Calculated properties

Task: estimate the r²SCAN0 result for zinc(II) oxide.
Answer: θ_Debye 420 K
When it is measured, the Debye temperature is 419 K (298 K, from elastic constants, sound velocities).

Q: What does B3LYP give for ferroelectric LN?
A: The elastic stiffness constant C33 is 234 GPa, the elastic stiffness constant C44 is 52.7 GPa and the elastic stiffness constant C66 is 67.6 GPa.
In the lab, it shows a C33 of 242 GPa (single crystal, 298 K), a C44 of 60.1 GPa (trigonal, single crystal, 293 K, ultrasonic) and a C66 of 72.8 GPa (single crystal).

Q: What does LAK give for B1 potassium bromide (remark: without LO-TO splitting)?
A: The highest-frequency Γ mode without LO–TO splitting is 128 cm⁻¹.
In the lab, KBr (Fm-3m) shows a highest zone-centre phonon of 115 cm⁻¹ (film, far-infrared transmission).

Q: What does vdW-DF2 give for tetragonal potassium dioxide [I4/mmm]?
A: The total magnetic moment per atom is 0.33 μB per atom.

Task: estimate the DFT-r2SCAN result for hcp Tm [P63/mmc].
Answer: longitudinal sound speed 3.14 km/s
As measured, it has a longitudinal speed of sound of 3.02 km/s.

Task: estimate the B3LYP result for spinel ZnCr2S4 [Fd-3m] (remark: without LO-TO splitting).
Answer: highest-frequency Γ mode without LO–TO splitting 375 cm⁻¹

Task: estimate the revPBE result for hexagonal MnPtGa [P63/mmc].
Answer: atomic volume 15.5 Å3/atom
In experiments on it, the volume is 15.08 Å³/atom (diffraction).

Task: estimate the DFT-r2SCAN result for CaTa4O11 [P6322].
Answer: binding energy per atom relative to free atoms 7.26 eV atom⁻¹